crystal	space group	case	theory	remark	result	observed
EuCo$_{4}$P$_{3}$	P4/mmm	+2% equibiaxial strain in (001)	SevenNet-l3i5 (machine-learned potential)	-	cell volume per atom 14.2 A^3/atom	-
C20H12N4S4	C2/c	-	r2SCAN+D3(BJ)	doubtful: two programs disagree under rVV10	cell parameter along the c axis 18.15 Å	a = 11.796, b = 8.562, c = 18.814 Å (single crystal, 293 K, single-crystal X-ray diffraction, on the paper's own axes)
Pd$_{7}$Al	P$\bar{1}$	-	GFN1-xTB (tight binding)	-	cell volume per atom 15.4 A^3/atom	-
BaRhCoSnSi	Imm2	-	r2SCAN	-	cell volume per atom 21.9 A^3/atom	-
anticotunnite Li$_{2}$O	-	+3% equibiaxial strain in (100)	HSE06	-	length of lattice vector a 5.003 Å; lattice constant b 3.178 Å; cell parameter along the c axis 5.989 Å; D$_{calc}$ 2.084 g cm⁻³; ⟨d$_{NN}$⟩ 1.930 Å; smallest first-neighbour distance of lithium 1.925 Å	unstrained Li2O (Fm-3m): density 2010 kg/m³ (298 K, theoretical density)
AgAl2AsSe2	I-4m2	-	MS0	-	enthalpy of formation -0.64 eV/atom	-
Mg2Sc2Pd3Pt9	Fmm2	-	HSE06	doubtful: it includes the strain energy of another functional's geometry	configurational energy (I4/mmm ordering taken as zero) -1.040 meV/atom	-
ErTlS$_{2}$	R$\bar{3}$m	-	HISS	-	largest atomic spin magnetic moment 2.997 μ_B	-
Pt$_{3}$PdGe$_{4}$	Pm	cell parameters taken from Pt$_{3}$NiGe$_{4}$	PET-OMat-S (machine-learned potential)	-	Hill shear modulus 51.53 GPa; E$_{VRH}$ 140.2 GPa; ν (Hill average) 0.361; v$_{L}$ (polycrystal) 4.320 km/s; aggregate shear-wave velocity V$_{S}$ 2.017 km/s; Θ$_{D}$ (elastic) 267.8 K	-
GePbC	Ima2	at 9 GPa	MS-PBEl	-	N(E) within ~0.2 eV of E$_{F}$ 0.360 states/eV per atom	-
Ta$_{2}$O$_{5}$	C2/m	-2.25% (010) biaxial strain, out-of-plane dimension fixed	SevenNet-l3i5 (machine-learned potential)	-	strain energy E$_{s}$ 11.90 meV/atom; average in-plane normal stress (+ tensile, − compressive) -4.737 GPa	-
GaB5P6	P3m1	+1.5% biaxial strain in the (10-10) plane	MS-B86bl	-	calculated E$_{g}$ 0.00 eV	-
CdGeIn$_{2}$O$_{5}$	P3m1	-	HSE06	-	calculated E$_{g}$ 1.01 eV	-
Mg$_{3}$Zn$_{3}$S$_{2}$Se$_{4}$	P3m1	at 1 GPa	WC	-	calculated E$_{g}$ 1.92 eV	-
U3Si	I4/mcm	+1.2% biaxial strain in the (100) plane	PBEsol	-	N(E) within ~0.2 eV of E$_{F}$ 2.177 states/eV per atom; strain energy E$_{s}$ 5.516 meV/atom; average in-plane normal stress (+ tensile, − compressive) 3.762 GPa	-
MgScZn	P4/nmm	-	r2SCAN+rVV10	-	cell volume per atom 19.6 A^3/atom	-